Calculated properties

Calculations on infinite-layer SrCuO₂ (space group P4/mmm) (+2.25% uniaxial strain along [100], other dimensions held) with HSEsol (remark: without LO-TO splitting) yield a highest phonon wavenumber at q = 0 (without LO–TO splitting) of 530 cm⁻¹. Experiment gives unstrained SrCuO2 (Cmcm) a highest zone-centre phonon of 580 cm⁻¹ (single crystal, polarized far-infrared reflectivity fit).

Calculations on monoclinic BiPSe₂I₂ (space group Pm) with LDA (remark: without LO-TO splitting) yield a highest phonon wavenumber at q = 0 (without LO–TO splitting) of 306 cm⁻¹.

With PET-OMat-S (machine-learned potential), we obtain for tetragonal Sc₂AgAl (space group P4/mmm) (on the lattice of Sc2CuAl) (remark: without LO-TO splitting) a highest phonon wavenumber at q = 0 (without LO–TO splitting) of 309 cm⁻¹.

Calculations on monoclinic NiNb (space group P2₁/m) (on the lattice of NiHf) with SevenNet-l3i5 (machine-learned potential) (remark: doubtful; without LO-TO splitting) yield a highest phonon wavenumber at q = 0 (without LO–TO splitting) of 204 cm⁻¹.